First-principles data

[PET-OMat-S (machine-learned potential)] Ti₃VSi₄ (#6), pressure: 15 GPa: atomic volume = 13.3 Å³ per atom
[DFT (r2SCAN)] TiSiC₂ (#160), (0001) in-plane biaxial strain of +2%, no out-of-plane cell relaxation: harmonic average of the effective mass of holes over crystal directions = 1.364 m₀, strain energy Es = 13.10 meV per atom, average of the two in-plane principal stresses (tension taken as positive) = 8.560 GPa
[DFT (r2SCAN)] Li8SiGeO8 (Amm2) (remark: doubtful: it includes the strain energy of another functional's geometry): E_f = -2.30 eV atom⁻¹
[DFT (r2SCAN)] BaMoSb₂ (#139) (remark: doubtful: it includes the strain energy of another functional's geometry): E_f = -0.46 eV atom⁻¹
[DFT-PBEsol] Au₂BiInO₄ (#164): E_f = -0.84 eV atom⁻¹
[DFT (r2SCAN)] V₂W₂CN₃ (#25) (remark: doubtful: it includes the strain energy of another functional's geometry): E_f = -0.61 eV atom⁻¹
[DFT-PBEsol] La₂Co₃ (#64), uniaxial [001] strain of +2.4%, laterally clamped: electronic DOS in a window of about ±0.2 eV centered on the Fermi energy = 0.929 states/eV per atom, spin polarization near the Fermi level = -27.59 %, largest local magnetic moment (spin contribution) = 0.852 μ_B, strain energy Es = 2.898 meV per atom, uniaxial tensile stress (negative in compression) = 2.098 GPa; vs experiment: unstrained La2Co3 (Cmce): ordered moment = 0.35 μB (powder, for Co, neutron diffraction)
[DFT (r2SCAN)] K2BiAsSnS6 (P3), +1% biaxial strain in the (0001) plane: cell parameter a = 6.897 angstrom, unit cell dimension c = 7.351 angstrom, ρ = 3.691 g/cm³, avg. NN distance rNN = 2.574 angstrom, shortest center-to-vertex distance in the As coordination polyhedron = 2.301 angstrom, longest As–X distance (X = first-shell neighbor) = 2.301 angstrom
[CHGNet 0.3.0 (machine-learned potential)] alpha-Ti (P63/mmc): Voigt–Reuss–Hill shear modulus = 9.17 GPa, Young's modulus (Voigt–Reuss–Hill average) = 26.53 GPa, elastic stiffness coefficient c11 = 99.75 GPa, elastic stiffness coefficient c12 = 80.41 GPa, elastic stiffness coefficient c13 = 73.46 GPa, elastic stiffness coefficient c33 = 87.86 GPa; vs experiment: shear modulus = 46 GPa (ultrasonic pulse-echo), Young's modulus = 105 GPa (293 K), C11 = 162.4 GPa (single crystal), C12 = 92 GPa (hcp, single crystal, 298 K), C13 = 69 GPa (hcp alpha, single crystal, ultrasonic), C33 = 181 GPa (α (hcp), single crystal, 298 K)
[DFT-PBE] titanium dioxide (#62), (010) in-plane biaxial strain of +2%, no out-of-plane cell relaxation: strain energy Es = 9.241 meV per atom, average of the two in-plane principal stresses (tension taken as positive) = 4.608 GPa
[SevenNet-0 (machine-learned potential)] La₂CuVS₆ (#225): E_f = -1.19 eV atom⁻¹
[DFT-PBEsol] Ca₂HgGa₂O₆ (#166): ρ = 4.836 g/cm³, avg. NN distance rNN = 1.912 angstrom, cell parameter a = 5.826 angstrom, unit cell dimension c = 18.09 angstrom, mean Ca-site bond distance (CN = 3) = 2.259 angstrom
[GW (G₀W₀@PBE)] lithium selenide (#225), pressure: 4 GPa: theoretical smallest valence-to-conduction band gap at the same k-point = 5.543 eV
[DFT (r2SCAN)] TiWO₅ (#6), biaxial ε∥ = -1%, (001) plane: average electron effective mass = 0.71 m₀
[DFT-PBE] GaB₃SbAs₃ (#160), Cm atomic arrangement with 50% mixed pairs (remark: doubtful: it includes the strain energy of another functional's geometry): ΔE vs. R3m order = -0.018 meV per atom
[DFT-PBEsol] Hf₃Si₃N₈ (#146): ρ = 7.569 g/cm³, avg. NN distance rNN = 1.803 angstrom, cell parameter a = 9.133 angstrom, unit cell dimension c = 6.667 angstrom, mean Si-site bond distance (CN = 4) = 1.771 angstrom
[DFT-PBEsol] ordered Hf₀.₅Zr₀.₅O₂ (#7), uniaxial strain ∥ [001]: +0.75%: theoretical smallest valence-to-conduction band gap at the same k-point = 3.802 eV
[DFT-PBEsol] LaYAl₂O₆ (#123): atomic volume = 10.4 Å³ per atom
[DFT-PBE] 4H-silicon carbide, (0001) in-plane biaxial strain of +2.4%, no out-of-plane cell relaxation: static dielectric constant ε0 = 10.8; vs experiment: unstrained SiC (4H, P63mc): static permittivity = 9.7 (300 K)
[HSE06@PBE] hafnia (#137): theoretical E_gap = 6.46 eV; vs experiment: HfO2 (P21/c): band gap = 5.9 eV
[DFT-PBE] stannous fluoride (#225): theoretical smallest valence-to-conduction band gap at the same k-point = 3.477 eV
[DFT-PBEsol] ordered BaHf₀.₂₅Zr₀.₂₅Ti₀.₅O₃ (#139), biaxial ε∥ = -0.5%, (001) plane: cell parameter a = 8.095 angstrom, unit cell dimension c = 8.227 angstrom, ρ = 6.818 g/cm³, avg. NN distance rNN = 2.170 angstrom, shortest center-to-vertex distance in the Zr coordination polyhedron = 2.067 angstrom, longest Zr–X distance (X = first-shell neighbor) = 2.089 angstrom
[revPBE] hessite (silver telluride), biaxial ε∥ = +1.6%, (010) plane: theoretical E_gap = 0.00 eV; vs experiment: unstrained Ag2Te (P21/c): band gap = 0.06 eV
[DFT (r2SCAN)] diniobium carbide (#164) (remark: doubtful: it includes the strain energy of another functional's geometry): E_f = -0.63 eV atom⁻¹; vs experiment: Nb2C (β): formation enthalpy = -195 kJ/mol (298.15 K)
[Tersoff (force field)] Ge₅Si (#44), (001) in-plane biaxial strain of +1.5%, no out-of-plane cell relaxation: frequency of the lowest Γ-point optical mode (negative values denote imaginary frequencies) = 132.2 cm-1
[DFT (LDA)] zirconium diselenide, sheet: valence band maximum below the vacuum level = 5.66 eV
[MS2] LaYSc2O6 (P4/mmm) (remark: doubtful): harmonic average of the effective mass of holes over crystal directions = 0.963 m₀
[WC] Ag₂AuAsCl₆ (#225), cell parameters taken from K₂AuAsCl₆ (remark: doubtful): electronic DOS in a window of about ±0.2 eV centered on the Fermi energy = 0.091 states/eV per atom
[PET-OMAD-S (machine-learned potential)] Pd₃Cu (#65), biaxial ε∥ = +1.6%, (001) plane: strain energy Es = 5.802 meV per atom, average of the two in-plane principal stresses (tension taken as positive) = 4.194 GPa
[DFT-PBE] WMoCo6 (P-6m2), +3% uniaxial strain along [11-20]: average lateral strain = -0.788 %
[PBE+D3(BJ)] cadmium telluride (#194) (remark: doubtful): electronic DOS in a window of about ±0.2 eV centered on the Fermi energy = 0.212 states/eV per atom
[DFT-PBEsol] ordered Hf₀.₅Zr₀.₅NbO₄ (#115), (001) in-plane biaxial strain of +3%, no out-of-plane cell relaxation (remark: doubtful): electronic DOS in a window of about ±0.4 eV centered on the Fermi energy = 0.501 states/eV per atom